- scheelite-type PbWO4 [I4_1/a, No. 88]: vdW-DF-cx B0 74 GPa [lab value: bulk modulus 66 GPa (powder, equation of state fitted to measured pressure-volume data)]
- Rb3Nb2AsSe11 [Cc, No. 9]: PBE unit-cell edge length a 15.392 Å, lattice parameter b 13.943 Å, unit-cell edge length c 10.207 Å, beta 97.82 degrees
- Be3Mn4Si3O12S [P-43n, No. 218]: vdW-DF3-opt2 Mn spin magnetic moment ms 3.90 μB
- cubic double perovskite Ba2MgWO6: HSE06 formation energy per atom -2.79 eV per atom
- Th7Rh3 [P6_3mc, No. 186]: revTPSS net spin moment 0.00 μB per atom
- perovskite KCuF3 [I4/mcm]: r2SCAN+U (remark: with HSE06's ε∞) frequency of the highest optical mode at Γ with LO–TO splitting 558 cm⁻¹
- Sr2YTaO6 [P2_1/c, No. 14]: HSE06, corrected for spin-orbit coupling calculated minimum direct band gap 5.52 eV [lab value: optical gap 4.7 eV (at room temperature, from the onset of optical absorption)]
- hexagonal Laves phase ScOs2: vdW-DF2 Os spin magnetic moment ms 0.00 μB
- Tl2Cu2SnS4 [Ibam, No. 72]: rev-vdW-DF2 formation energy per atom -0.35 eV per atom
- BaCuB2O5 [C2, No. 5]: r2SCAN+rVV10 unit-cell edge length a 6.475 Å, lattice parameter b 9.129 Å, unit-cell edge length c 3.941 Å, beta 96.16 degrees [lab value: a = 6.485, b = 9.165, c = 3.971 Å (on the paper's own axes)]
- orthorhombic TbMnO3: BEEF-vdW volume per atom 11.8 Å³/atom [lab value: volume 11.43 Å³/atom (diffraction)]
- CdI2-type CoBr2: PBE0 calculated minimum direct band gap 4.34 eV [lab value: CoBr2 (P-3m1): band gap 3.0 eV (film, 1 layer, scanning tunnelling spectroscopy)]